First-principles data

When Na3SeO4F (P-43m) is calculated with TASK, the calculated band gap is 6.51 eV. We ran MACE-MPA-0+D3(BJ) (machine-learned potential) on In<sub>3</sub>Ga<sub>5</sub>P<sub>2</sub>As<sub>6</sub> (R3m) (+0.8% isotropic strain within the (0001) plane) and found that its lowest optical phonon at the zone centre (negative if imaginary) is 24.85 cm⁻¹. When Mg<sub>5</sub>HgSe<sub>4</sub>Te<sub>2</sub> (P3m1) is calculated with SevenNet-0 (machine-learned potential), the formation energy is -0.95 eV per atom. We ran r2SCAN meta-GGA on In2AlNP2 (I-4m2) and found that its calculated smallest direct gap is 0.380 eV. We ran HSE06 hybrid DFT on MgBeSn<sub>2</sub>P<sub>2</sub>As<sub>2</sub> (P1) (+3% isotropic strain within the (001) plane) and found that its calculated smallest direct gap is 1.335 eV, its energy relative to the unstrained cell is 12.34 meV/atom and its mean in-plane stress, positive in tension is 2.717 GPa. When CdZn<sub>3</sub>Se<sub>4</sub> (R3m) (pressure: 3 GPa) is calculated with Stillinger-Weber (force field) (remark: without LO-TO splitting), the highest zone-center phonon is 343 cm⁻¹. We ran DFT (PBEsol) on BaRh<sub>2</sub>Mg<sub>3</sub> (P6/mmm) and found that its volume is 21.5 Å³ per atom. When La<sub>2</sub>PtCu (Amm2) (-1.2% isotropic strain within the (100) plane) is calculated with r2SCAN meta-GGA, the calculated band gap is 0.00 eV. When Na2AgTlBr3Cl3 (P1) is calculated with r2SCAN meta-GGA, the electron effective mass is 0.51 electron masses. We ran HSE06 hybrid DFT on Ta<sub>5</sub>Nb (P4/mmm) and found that its formation energy is 0.00 eV per atom. When Hf<sub>3</sub>Zn<sub>2</sub>Ga (P4/mmm) is calculated with r2SCAN meta-GGA, the density of states within about 0.2 eV of the Fermi level is 0.538 states/eV per atom, the Drude plasma energy (mean over directions) is 3.515 eV, the Drude plasma energy (in the basal plane) is 4.008 eV, the Drude plasma energy (along c) is 2.223 eV, the resistivity times mean free path, ρλ (mean over directions) is 18.40 10⁻¹⁶ Ω m² and the resistivity times mean free path, ρλ (in the basal plane) is 13.78 10⁻¹⁶ Ω m². We ran Stillinger-Weber (force field) on Hg<sub>2</sub>ZnSe<sub>3</sub> (P3m1) and found that its volume is 26.2 Å³ per atom. When NaAg<sub>2</sub>BiCl<sub>6</sub> (R3) is calculated with DFT-LDA (remark: doubtful), the hole mass (harmonic mean over directions) is 1.647 m_e. We ran r2SCAN+SOC on rock-salt chromium monocarbide ((110) in-plane biaxial strain of +1.6%, no out-of-plane cell relaxation) and found that its calculated band gap is 0.00 eV. We ran WC on Zr2TaAuN (P4/mmm) and found that its density of states within about 0.2 eV of the Fermi level is 0.554 states/eV per atom. We ran HSE06 hybrid DFT on PtSn (P6<sub>3</sub>/mmc) (lattice fixed to that of TiSn) and found that its density of states within about 0.2 eV of the Fermi level is 0.287 states/eV per atom and its mean Fermi velocity is 10.01 10⁵ m/s. We ran LDA+SOC on YRhC<sub>2</sub> (Amm2) (under uniaxial strain of -1% in the [010] direction) and found that its calculated band gap is 0.00 eV. We ran HSE06+D3 on PGaO<sub>2</sub>S (P4mm) and found that its volume is 13.2 Å³ per atom. We ran r2SCAN meta-GGA on HfZrVN<sub>2</sub> (R3m) and found that its phonon-limited resistivity at 300 K is 38.6 μΩ cm. When Li<sub>2</sub>PdAl (F-43m) is calculated with r2SCAN meta-GGA, the volume is 14.0 Å³ per atom. In experiments on it, the volume is 13.72 Å³/atom (diffraction). When Ca<sub>3</sub>NF<sub>3</sub> (P2<sub>1</sub>/m) is calculated with HSE06 hybrid DFT, the calculated smallest direct gap is 3.417 eV. We ran DFT (PBEsol) on CoRu<sub>3</sub>Ni<sub>4</sub> (P4/mmm) (lattice fixed to that of CoPt<sub>3</sub>Ni<sub>4</sub>) and found that its lowest optical phonon at the zone centre (negative if imaginary) is 83.17 cm⁻¹. We ran SCAN on osmium disilicide (OsSi<sub>2</sub>) (Fm-3m) (lattice fixed to that of FeSi<sub>2</sub>) and found that its density of states within about 0.2 eV of the Fermi level is 0.528 states/eV per atom and its mean Fermi velocity is 7.443 10⁵ m/s. When CuPt-ordered InGaP<sub>2</sub> (R3m) (+3% isotropic strain within the (10-10) plane) is calculated with r2SCAN meta-GGA, the lattice constant c is 20.35 Å, the density is 4.281 g/cm³, the mean distance to the nearest neighbour is 2.438 Å, the shortest distance from In to its first shell of neighbours is 2.522 Å, the longest distance from In to its first shell of neighbours is 2.613 Å and the strain normal to the (10-10) plane is -1.847 %. When CsVI3 (P63/mmc) is calculated with HSE06 hybrid DFT (remark: not the ground state), the volume is 41.6 Å³ per atom. Experiment gives it a volume of 38.72 Å³/atom (diffraction). We ran r2SCAN meta-GGA on ScNaSe<sub>2</sub> (R3m) and found that its volume is 25.6 Å³ per atom. We ran DFT (PBEsol) on γ′-tetranickel nitride (+1.2% isotropic strain within the (001) plane) and found that its volume is 10.1 Å³ per atom. We ran DD-RSH-CAM on Hf<sub>3</sub>TiO<sub>8</sub> (I-42m) and found that its calculated band gap is 6.55 eV. We ran r2SCAN+SOC on PbSnSSe (R3m) (pressure: 0.5 GPa) (remark: doubtful: the gap is so narrow that the bands may be crossed or inverted) and found that its calculated smallest direct gap is 0.099 eV. When ScCo<sub>2</sub>BSi (I4mm) is calculated with r2SCAN meta-GGA, the formation energy is -0.64 eV per atom. We ran PET-OMAD-S (machine-learned potential) on AlB<sub>3</sub>N<sub>4</sub> (P-43m) and found that its Vickers hardness (empirical estimate) is 34.45 GPa, its longitudinal speed of sound in a polycrystal is 13.29 km/s, its transverse speed of sound in a polycrystal is 8.144 km/s and its elastic Debye temperature is 1401 K. We ran r2SCAN meta-GGA on La3Sn (I4/mmm) and found that its density of states within about 0.2 eV of the Fermi level is 1.255 states/eV per atom, its mean Fermi velocity is 3.669 10⁵ m/s, its Drude plasma energy (mean over directions) is 4.287 eV, its Drude plasma energy (in the basal plane) is 4.477 eV, its Drude plasma energy (along c) is 3.878 eV and its resistivity times mean free path, ρλ (mean over directions) is 11.83 10⁻¹⁶ Ω m².